Computed values

AM05 predicts that tetragonal CuLu₂NaO₄ (I-4m2) (remark: doubtful: the gap is so narrow that the bands may be crossed or inverted) has a computed E_gap of 0.10 eV. r2SCAN gives TiMoN2 (P-6m2) (at 3 GPa) a DOS near EF (about ±0.2 eV) of 0.275 states/eV per atom and a Fermi velocity averaged over the Fermi surface of 2.209 10⁵ m/s. PBEsol gives cubic CaLaNi₂O₆ (Fm-3m) a formation energy per atom of -1.95 eV atom⁻¹. SCAN gives monoclinic Mg₆Se₈SnZn (C2/m) a direction-averaged hole mass mh (harmonic mean) of 0.576 m₀. PBE predicts that trigonal CMo₃N₅Ti₃ (P3m1) has a computed E_gap of 0.00 eV. PBE predicts that NaBiSSe (R3m) has an electron effective mass m* of 0.20 m₀. r2SCAN+D3(BJ) predicts that monoclinic H₄MgO₄Zn (P2/m) ((100) in-plane biaxial strain of +1.2%) has a computed E_gap of 3.65 eV. PBEsol predicts that rutile niobium dioxide (P4₂/mnm) (pressure: 6 GPa) has a volume of 11.4 Å³/atom. Experiment gives NbO2 (I41/a) at ambient pressure a volume of 11.68 Å³/atom (diffraction). PBEsol gives cubic Fe₄LaSc (F-43m) a DOS near EF (about ±0.2 eV) of 1.098 states/eV per atom, a spin polarization near the Fermi level of -23.42 % and a largest atomic spin magnetic moment of 1.898 μ_B. PBEsol predicts that SiTi (I-4m2) (on the lattice of SiSn) has a DOS near EF (about ±0.2 eV) of 0.548 states/eV per atom and a Fermi velocity averaged over the Fermi surface of 2.986 10⁵ m/s. PBEsol gives Cs2IBr (Fm-3m) a Hill-averaged Poisson ratio of 0.287, a polycrystalline longitudinal elastic wave velocity vl of 2.236 km/s, a polycrystalline transverse sound velocity of 1.221 km/s and a θD from the mean sound velocity of 116.2 K. r2SCAN gives monoclinic La₂NbO₈Ta (C2) an electron effective mass m* of 2.83 m₀.